DFT results

DFT-PBE predicts that Ti5Fe4Al7 in No. 99 has an enthalpy of formation of -0.4 eV atom⁻¹.

DFT-r2SCAN predicts that GdIr3 in No. 221 has a shear modulus μ of 105 GPa and a modulus of elasticity of 272 GPa.

vdW-DF-cx gives ZrTe3 (zirconium tritelluride) in No. 11 a crystal density of 6.94 g/cm^3, an energy relative to the most stable decomposition products of -33 meV atom⁻¹ and a density of states at the Fermi level of 0.31 per eV per atom. In the lab, it shows a density of 6970 kg/m³.

DFT-r2SCAN predicts that Au2HfIn in Fm-3m has an enthalpy of formation of -0.4 eV atom⁻¹.

DFT-r2SCAN predicts that L21 Ni2MnSi has a shear modulus μ of 40 GPa and a modulus of elasticity of 112 GPa.

DFT-HSE06 predicts that Li2SrMgP2 in No. 10 has a calculated electronic band gap of 1.6 eV.

r2SCAN+rVV10 gives Na2CuZr2S5 in No. 160 a magnetic moment of 0.0 μB per atom.

DFT-PBE predicts that Cs2ThCl6 in No. 225 has a magnetic moment of 0.0 μB per atom.

DFT-PBE predicts that CaCrF4 in No. 109 has an enthalpy of formation of -3.0 eV atom⁻¹.

DFT-r2SCAN predicts that CsCo2AsTe in I4mm has a crystal density of 5.90 g/cm^3, an energy relative to the most stable decomposition products of 186 meV atom⁻¹, an E_coh per atom of 3.38 eV atom⁻¹ and a density of states at the Fermi level of 0.13 per eV per atom.

r2SCAN+U gives CrVMoO6 in No. 31 an enthalpy of formation of -2.3 eV atom⁻¹.

DFT-PBE gives HoNb2Ru4Ge2 in P4/mmm (remark: 4f moments left out) a magnetic moment of 0.0 μB per atom.

r2SCAN+rVV10 predicts that Cs2CuInCl6 in No. 63 has an atomic volume of 26 Å³/atom.

DFT-PBE gives orthorhombic LaGaO3 in Pnma an atomic volume of 12 Å³/atom. Measurements on LaGaO3 (Pnma) find a volume of 11.78 Å³/atom (diffraction).

r2SCAN+rVV10 gives Ca2Zn2P2Te in No. 166 a crystal density of 4.29 g/cm^3, an energy relative to the most stable decomposition products of 45 meV atom⁻¹ and an E_coh per atom of 3.59 eV atom⁻¹.

DFT-r2SCAN predicts that Ca2NF (calcium nitride fluoride) in No. 141 has a magnetic moment of 0.0 μB per atom.